We ran RS-DDH on InGaAlAs3 (P63mc) and found that its calculated direct gap Eg,dir is 0.769 eV.
When Cu2CdSnSe3Te (Cm) (-1.5% biaxial strain in the (010) plane) is calculated with PET-OMAD-S+D3(BJ) (machine-learned potential), the total energy per atom referenced to zero strain is 3.252 meV per atom and the mean in-plane stress σ∥ (positive = tensile) is -1.448 GPa.
We ran SevenNet-0+D3(BJ) (machine-learned potential) on PtSSi (No. 29) and found that its E_form is -0.82 eV atom⁻¹.
When SrHfV2O8 (C2/m) (+1.5% uniaxial strain along [001], other dimensions held) is calculated with HSE06 hybrid DFT, the calculated energy band gap is 4.60 eV.
We ran r2SCAN meta-GGA on CrB-type NbB (Cmcm) (-1.6% biaxial strain in the (001) plane) and found that its longest B bond length in the first coordination shell is 1.897 Å and its strain component in the direction normal to (001) is 0.844 %.
We ran rVV10 on Mo2TiTe6 (R-3) and found that its average volume per atom is 27.0 Å³ per atom.
When CaNiGe (calcium nickel germanide) (No. 129) is calculated with DFT (PBEsol), the density of states within about 0.2 eV of the Fermi energy is 0.716 states/eV per atom.
We ran DFT (PBEsol) on KNa₂OPS₃ (No. 8) and found that its calculated direct gap Eg,dir is 3.081 eV.
When Ti6HfSiC4 (P-6m2) (on the lattice of Ti6AlSiC4) is calculated with r2SCAN meta-GGA, the phonon-limited in-plane resistivity ρab at 300 K is 23.95 micro-ohm cm, the phonon-limited resistivity along the c axis at 300 K is 172.6 micro-ohm cm, the λe-ph is 0.400 and the electron MFP at 300 K is 8.021 nm.
We ran DFT (PBEsol) on Be₃CdSe₂Te₂ (No. 5) and found that its directional harmonic mean hole mass ⟨1/mh*⟩⁻¹ is 0.331 m0, its isotropic shear modulus μ (Hill approximation) is 33.46 GPa, its polycrystalline Young's modulus (Hill) is 85.06 GPa, its maximum zone-centre phonon frequency ω_max of the modelled cell is 517.8 cm-1, its energy of mixing ΔE_mix (reference states: Be₂SeTe and Cd₂SeTe, both in space group I-42d) is 39.29 meV per atom and its VRH Poisson's ratio is 0.271.
We ran PET-OMat-S (machine-learned potential) on CsTaO3 (Pm-3m) and found that its average volume per atom is 14.2 Å³ per atom.
We ran DFT (PBEsol) on MgZnPb2As4 (I-4) (-1.2% uniaxial strain along [100]) and found that its average volume per atom is 27.5 Å³ per atom.
When Ga₄NPSb₂ (No. 25) is calculated with DFT (PBEsol), the average volume per atom is 21.3 Å³ per atom.
We ran HSE06 hybrid DFT on matlockite-type BaFI (P4/nmm) and found that its calculated direct gap Eg,dir is 5.229 eV.
We ran r2SCAN meta-GGA on Pd₂Si (palladium silicide) (No. 71) (in the Cu₂Si lattice) and found that its density of states within about 0.2 eV of the Fermi energy is 0.367 states/eV per atom, its mean Fermi velocity ⟨vF⟩ is 8.701 10⁵ m/s, its direction-averaged ωp is 8.244 eV and its (ρλ)_avg over directions is 6.921 10⁻¹⁶ Ω m². Measurements on unstrained Pd2Si (P-62m) find a plasma energy of 2.8 eV (Drude fit to optical constants).
We ran DFT-LDA on MoPd3 (P63/mmc) and found that its average volume per atom is 14.2 Å³ per atom.
When ordered Sc₀.₂₅Ga₀.₂₅Al₀.₅N (No. 156) (uniaxial strain ε = -1% along [0001]) is calculated with r2SCAN0, the calculated direct gap Eg,dir is 5.389 eV.
We ran r2SCAN meta-GGA on Ca2OTe (P4/nmm) and found that its average volume per atom is 23.1 Å³ per atom.
When LiLaTe2 (P3m1) is calculated with r2SCAN meta-GGA, the calculated energy band gap is 2.07 eV.
We ran HSE06 hybrid DFT on Cd6SSe2Te3 (P3m1) and found that its calculated direct gap Eg,dir is 0.958 eV.
When MoRuP (molybdenum ruthenium phosphide) (No. 189) is calculated with r2SCAN meta-GGA (remark: doubtful: the average over energy may be far from the value at the Fermi level itself, and can even change the other way), the density of states within about 0.2 eV of the Fermi energy is 0.915 states/eV per atom.
When YBr₃ (yttrium bromide) (No. 12) is calculated with WC, the calculated energy band gap is 3.54 eV.
We ran MACE-MPA-0 (machine-learned potential) on BeZn3STe3 (R3m) (remark: without LO-TO splitting) and found that its highest-frequency Γ mode without LO–TO splitting is 468 cm-1.
When ordered AlGaS₂.₅Se₀.₅ (No. 5) is calculated with DFT (PBEsol), the static k value is 21.8.